First-principles data

cubic Y2O3 (space group Ia-3), vacancy of Y next to interstitial H, charge -1, spin 1/2, on the Y site with 6 O at a mean 2.28 Å, about C1 symmetry, nucleus: O with 3 Y at 2.19 to 2.21 Å and 1 H at 2.34 Å, 3.16 Å from the atom with the most spin by hybrid DFT (HSE06) (remark: this charge is never the stable one) → smallest-magnitude principal value of the ¹⁷O hyperfine tensor -0.07 MHz, ¹⁷O HFC principal value Aii (second largest in magnitude) -0.23 MHz, largest-magnitude principal value of the ¹⁷O hyperfine tensor -13.4 MHz, core-polarization contribution to the ¹⁷O isotropic hyperfine coupling constant 3.68 MHz
wolfram (space group Pm3̄n), A15 structure, in tension along [111], other stresses relaxed by DFT-PBEsol (remark: the same calculation in r2SCAN missed its lab check; the structure may change to another form before the highest stress; the functionals may not fail in the same way) → ideal strength in tension (first peak of the true stress vs. strain curve) 31.3 GPa
elementary step CH₃OH* → CH₃O* + H* on C₆H₆-covered Mo(110) with 1.7 preadsorbed C₆H₆ per nm², 1.75 nm² cell by rev-vdW-DF2 → O-H separation at the saddle point for the dissociating bond 1.17 Å, absolute value of the transition-state imaginary frequency, frozen slab 995 cm-1, net QTAIM charge on the adsorbate in the transition state -0.37 e, ZPE correction to Ea,fwd -0.17 eV
(2×1) phase of Cl-covered Ge(001), reaction Si2H6(g) + Cl* → SiH3* + SiH3Cl(g) (exchange with a surface group; the two bonds swap partners) at a surface Ge atom, 2.56 nm² cell by transition-state theory on r²SCAN+rVV10 (remark: not checked against measurements) → log10(rate/s⁻¹) per free site from the gas at 1 Torr, 300 °C -13.5, log10(rate/s⁻¹) per free site from the gas at 1 Torr, 400 °C -11.2, log10(rate/s⁻¹) per free site from the gas at 1 Torr, 500 °C -9.5, log10(k/s⁻¹) from the adsorbed state at 300 °C -5.1, log10(k/s⁻¹) from the adsorbed state at 400 °C -2.7
elemental silicon, As_Si–Clᵢ complex, net spin 1 μB at charge +1 and 0 μB at charge 0, in a metastable form at charge 0 by DFT (r2SCAN) (remark: one charge is never the lowest (negative U); one vibration describes it poorly; such values missed their lab check) → dimensionless Huang–Rhys coupling constant S for the defect relaxing in charge state +1 from its charge 0 geometry 16, effective harmonic phonon energy of the q = +1 potential energy curve in the +1/0 configuration coordinate diagram 17 meV, dimensionless Huang–Rhys coupling constant S for the defect relaxing in charge state 0 from its charge +1 geometry 8.6, effective harmonic phonon energy of the q = 0 potential energy curve in the +1/0 configuration coordinate diagram 16 meV, photoluminescence linewidth at 0 K for recombination of a conduction-band electron with the defect in charge state +1 0.02 eV, PL FWHM (0 K, hole capture, initial charge 0) 0.05 eV
niobium monoarsenide (space group I4₁md), freestanding 0.68 nm (112) film, 6 atomic layers, unlike faces with the top one Nb-terminated, with 3.2 H atoms/nm² adsorbed in an ordered layer on the top face by DFT (r2SCAN) (remark: magnetic here, unlike the bulk, perhaps spuriously; functionals differ widely on its moments) → theoretical bandgap 0.05 eV; vs lab value: undoped NbAs (I41md): band gap = 0 eV (a metal, no gap)
amorphous Ga-Zn-O with Ga:Zn = 1:1, O atom (bonded to 4 Zn; 3.37 Å from the defect) at an O vacancy (charge 0; the missing O was bonded to 1 Ga and 3 Zn; nearest metals Zn at 1.5 Å, Zn at 1.6 Å, Zn at 1.9 Å, Ga at 1.9 Å and Zn at 3.7 Å) by DFT (r2SCAN) (remark: not checked against measurements; a learned potential made the glass; with the core hole its sign may differ) → ΔEB(O 1s, initial state) with respect to the pristine-film O average 0.31 eV, ΔEB(O 1s, initial state) with respect to the same site in the defect-free cell -0.13 eV
CO₂ bound to hydroxylated monoclinic HfO₂(001), areal density of bridging OH 7.6/nm², coverage 0.95 per nm², intact by r²SCAN+rVV10 (remark: not checked against measurements; a bond of the surface opens) → adsorption energy (negative if bound) -0.73 eV
the aqueous oxidation of the Si-H bond of Si(SiH3)F2-H (a cluster model of silicon) by H2O2 with HF, 3 further explicit waters, etchant at 1 mol/L, its parts already together, multistep oxidation by ωB97M-V/C-PCM//B3LYP-D4 (remark: this method missed its lab check) → Gibbs free energy of association of the separated reactants into the reactant complex at 25 °C 24.1 kJ/mol, ΔG(INT) vs. separated reactants (adduct, 25 °C) 47.1 kJ/mol, Gibbs free energy of TS2 (H–O formation, Si–H and O–O cleavage, H transfer) relative to the separated reactants at 25 °C 92.0 kJ/mol, ΔG(separated reactants → product complex) at 25 °C -444.2 kJ/mol
bixbyite In2O3 (space group Ia-3), Rh on In's site, on the In site with 6 O neighbours at a mean 2.18 Å, net spin 2 μB at charge +2 and 1 μB at charge +1 by HISS (remark: the carrier changes its orbital on the way; the host also self-traps holes; from an extrapolated curve; such barriers missed their lab check, and real ones can be far lower) → ΔEb for hole capture, q = +1 (classical, from potential energy curves along the configuration coordinate) 0.02 eV
fluorinated β-Ga2O3(010), with 11.6 F per nm², ligand transfer F* + B(CH3)3 → CH3* + BF(CH3)2, which hands CH3 to a top Ga atom (originally bonded to 3 F and 2 O), 1.37 nm² cell by r²SCAN+rVV10 (remark: not checked against measurements; the surface is metastable, as it has a lower form) → adsorption energy of the unreacted molecule (negative = exothermic) -0.62 eV, reaction energy from the separated reactants to the separated products -0.52 eV, reaction energy to the adsorbed products, referenced to the separated reactants, excluding desorption -1.72 eV, product desorption energy 1.20 eV
formation of V(CH₃O)(OH)Cl₃ from VOCl₃ and CH₃OH via gas-phase addition by ωB97X-D3(BJ) → net atomic charge of V in the product from Hirshfeld population analysis 0.46 e
hexagonal lanthanum sesquioxide (space group P3̄m1), C_La, net spin 2 μB at charge -3 and 1 μB at charge -4 by HISS (remark: the same atoms are lower as another defect; such values missed their lab check) → E_rel (q = -3, from the q = -4 geometry) 1.11 eV, dimensionless Huang–Rhys coupling constant S for the defect relaxing in charge state -3 from its charge -4 geometry 39, effective harmonic phonon energy of the q = -3 potential energy curve in the -3/-4 configuration coordinate diagram 24 meV, E_rel (q = -4, from the q = -3 geometry) 1.08 eV, dimensionless Huang–Rhys coupling constant S for the defect relaxing in charge state -4 from its charge -3 geometry 34, effective harmonic phonon energy of the q = -4 potential energy curve in the -3/-4 configuration coordinate diagram 26 meV
α-PbO₂-type TiO₂ with 1 Be and 1 W both substituting for Ti per 16 formula units, lowest arrangement found, stress-free by DFT-PBEsol (remark: the same calculation in r2SCAN+rVV10 missed its lab check; the rutile cell is partly reconstructed; the rutile cell can't hold a distortion that may lower it; the α-PbO2-type cell is partly reconstructed; these methods wrongly put other TiO2 phases below rutile; the α-PbO2-type cell's phonons weren't tested) → energy with the rutile phase taken as zero -2.5 meV per formula unit
N vacancy near the SiO₂/polar-Al₀.₂₅Ga₀.₇₅N interfaces, 3.9 Å into the Al0.25Ga0.75N from interface 1, the metal face, (0001), of Al0.25Ga0.75N against SiO2, total charge +2, reaction: H in the N vacancy → the vacancy + H on a nearby anion by hybrid DFT (HSE06) (remark: one path at one site in one model; the products have a lower arrangement; not checked against measurements) → activation energy of the reverse reaction 1.00 eV, energy change of the reaction (products minus reactants) 1.11 eV
third intermediate in the aqueous cleavage of the Si-O bond of Si(CH2CH2CF3)(OH)2-OSiH3 (a cluster model of a low-k film or a silane's monolayer) by HF with H3O⁺, 3 further explicit waters, etchant at 1 mol/L, its parts already together, associative path; at this point: adduct by ωB97M-V/SMD//B3LYP-D4 → Wiberg bond order between the central Si and the leaving O 0.28, intrinsic atomic orbital (IAO) charge on the Si center 1.84 e, net atomic charge of the leaving O from IAO population analysis -0.85 e, Wiberg bond index (WBI) for the new Si-F bond 0.53
anatase titanium(IV) oxide (space group I4₁/amd), Fe_Ti, net spin 4 μB at charge +2 and 3 μB at charge +1 by HISS + one-dimensional multiphonon theory with HSE06 coupling (remark: the same atoms are lower as another defect; the spin is unsure; a lower electronic state was found; from an extrapolated curve; other routes probably dominate; such values missed their lab check badly, and real capture can be far faster) → direct multiphonon-emission cross section for conduction-band electron capture at 300 K, q = +2 9.2e-22 cm²
Al3 In1 P4 (space group P4̄3m), Siᵢ, an ordered alloy by r²SCAN with HSE06 band edges (remark: a lower state may be missing; the guest may have taken a host atom's site) → ZPL of the conduction-band-to-defect transition (initial charge state +1) 1.33 eV, reorganization energy for electron capture by the q = +1 defect 0.45 eV, photoluminescence linewidth at 300 K for recombination of a conduction-band electron with the defect in charge state +1 0.38 eV
CaO(100) at zero adsorbate coverage, reaction Ca* + TiF4(g) → [1 Ti in Ca's place, with 2 F adsorbed]* + CaF2(g) at a top Ca atom (originally bonded to 5 O), 1.37 nm² cell by HSE06-D3(BJ)//r²SCAN+rVV10 (remark: not checked against measurements) → ΔE_rxn of the conversion -0.17 eV
aluminium nitride, Ru_Al, charge 0, spin 1/2, about C1 symmetry, nucleus: N with 3 Al at 1.84 to 1.88 Å and 1 Ru at 2.02 Å, 2.02 Å from the atom with the most spin, the lower in isotropic coupling's size of 2 such by r²SCAN on HSE06 geometries (remark: in a test radical the isotropic part was over 25% off the all-electron value) → ¹⁴N isotropic hyperfine coupling constant 8.51 MHz, axial part b of the ¹⁴N hyperfine interaction (A∥ = a_iso + 2b) 4.53 MHz
dissociation of adsorbed CH₂CHCH₂ into adsorbed CH₂CCH₂ and H on Pt(111) by harmonic transition-state theory on RPBE//rev-vdW-DF2 → log10(k1/s⁻¹), forward step, T = 200 °C 5.0, log10(k1/s⁻¹), forward step, T = 300 °C 6.5, log10(k1/s⁻¹), forward step, T = 400 °C 7.5, log₁₀(k_−1/s⁻¹), reverse step, per site with θ = 1 for each reacting adsorbate, T = 300 °C 7.7
As₂Se₃ in non-crystalline form, one He atom, at one cell's bottleneck, centred 2.32 Å from the nearest atom of the undisturbed glass, closest contact He to As 2.68 Å by r²SCAN+rVV10 (remark: a learned potential made the glass) → hop distance over the barrier 4.7 Å, max. net displacement of a matrix atom in the diffusion jump 0.4 Å, Em of that single hop from its higher-energy site (coarser settings) 0.10 eV, saddle-point energy of that single hop relative to its lower-energy endpoint (lower-precision settings) 0.44 eV
bare NiSi(010), in the setting Pnma, whose b is the shortest axis, surface Ni atom (bonded to 4 Si, and to I of the adsorbate; 0.1 Å above the adsorbate-free surface's top heavy atom; one of 2 alike) beside intact adsorbed SiI4, coverage 0.89 per nm² by PBEsol ΔSCF on r²SCAN+rVV10 geometries (remark: its lab check passed, but had no case like this; the thin slab distorts; the surface is metastable, as it has a lower form; partly dissociated, with a bond stretched by over 18%; at best metastable, as a reacted form is lower) → Ni 2p3/2 chemical shift referenced to the substrate's own Ni 2p3/2 line -0.71 eV
wurtzite AlN with Ca on 8.33% of the cation sites and Ti on 8.33% of the cation sites, (0001) film at 0% biaxial strain, one quasi-random Al40Ca4Ti4N48 cell, lowest unconstrained path found for polarization reversal in 48 formula units by HSE06 on r²SCAN+rVV10 geometries (remark: not checked against measurements) → energy barrier for polarization reversal 78.5 meV per formula unit
gas-phase protolysis Cu(P(CH3)3)Cp + N2H4 → Cu(P(CH3)3)(NH2NH) + CpH by transition-state theory with Eckart tunneling on PW6B95-D3(BJ)//ωB97X-D3(BJ) (remark: the same calculation in ωB97M-V missed its lab check on rates) → log10 k_HPL at 100 °C (k in cm³/molecule/s) -28.7, log10 k_HPL at 200 °C (k in cm³/molecule/s) -25.8, log10 k_HPL at 300 °C (k in cm³/molecule/s) -23.8, log10 k_HPL at 400 °C (k in cm³/molecule/s) -22.4
magnesium monoxide, Ni_Mg, charge -1, spin 1/2, about D2h symmetry, nucleus: Ni with 6 O at 2.15 to 2.26 Å, part of the defect and with the most spin by PBEsol on HSE06 geometries (remark: not a gapped ground state in this method) → Voronoi atomic spin population ρ 0.920 electrons
hafnium zirconate (space group Pc), Vac_O–Vac_Zr complex, on the O site with 2 Hf + 1 Zr neighbours at a mean 2.11 Å, net spin 0 μB at charge +2 and 1 μB at charge +1, in a metastable form at charge +2 by HSE06 + one-dimensional multiphonon theory (remark: a lower electronic state was found; one charge would lose its carrier to a band; one vibration describes it poorly; the host also self-traps holes; such values missed their lab check badly, and real capture can be far faster) → direct nonradiative multiphonon hole capture cross section at T = 300 K, initial charge state +1 2.9e-24 cm², direct nonradiative multiphonon hole capture cross section at T = 450 K, initial charge state +1 1.6e-21 cm², direct multiphonon hole capture coefficient at 300 K for the defect in charge state +1 2.2e-17 cm³/s
gaseous Al(nPr)Cl2, name: dichloro(propyl)aluminium by binary-encounter-Bethe (BEB) theory on G0W0 levels//ωB97X-D3(BJ) (remark: not checked against measurements) → electron energy at the ionization cross section maximum 68 eV
Ruddlesden-Popper phase Ca₄Zr₃O₁₀, (001) film at +2% biaxial strain, space group Pc, the ideal Ruddlesden-Popper cell's axes a ≤ b, single domain at 0 K and fixed strain by DFT (LDA) (remark: not checked against measurements; the Ruddlesden-Popper cell can't hold tilts that may lower it; r2SCAN+rVV10 missed a lab check of how strain shifts anatase's soft mode) → out-of-plane ΔP at 1 MV/cm (softer polarity) 1.92 μC cm⁻², volumetric energy storage density (ESD) at 1 MV/cm across the film thickness in the softer bias polarity 0.96 J/cm³
reaction of HF with WO₂(OH)–OWO₂OH (model compound for WO₃) that cleaves the W–O linkage in aqueous solution, 2 further explicit waters, etchant at 1 mol/L, a path on which the metal first binds the new group by PBE0-D3(BJ)/SMD//B3LYP-D4 (remark: this method missed its lab check; the change with temperature is unreliable; a lower path may exist; rough, as its top isn't a saddle; the metal has fewer neighbors than in many solids, so may react far more easily than its film; the metal may hold too few waters; ωB97M-V's barriers on metals are below measured ones; forms with a further bridge, which can be much lower, were left out) → log10 k (Eyring, per bond, k in s⁻¹, 80 °C, 1 M etchant) 5.5
TiSi (space group Pnma), In migration by the interstitial mechanism, axes b < c < a by DFT (r2SCAN) → Bader charge on In in the most stable configuration -0.54 e, local magnetic moment on In in the most stable configuration 0 μ_B, relaxation volume in the lowest-energy state 28.4 Å^3, d_min(In-Si) in the lowest-energy configuration 2.46 Å, d_min(In-Ti) in the lowest-energy configuration 2.66 Å
*CHC(O)CHC(O)O + *O → *CC(O)CHC(O)O + *OH on Rh(100) by rev-vdW-DF2 (remark: this method missed its lab check) → E_act vs. separately adsorbed reactants 1.07 eV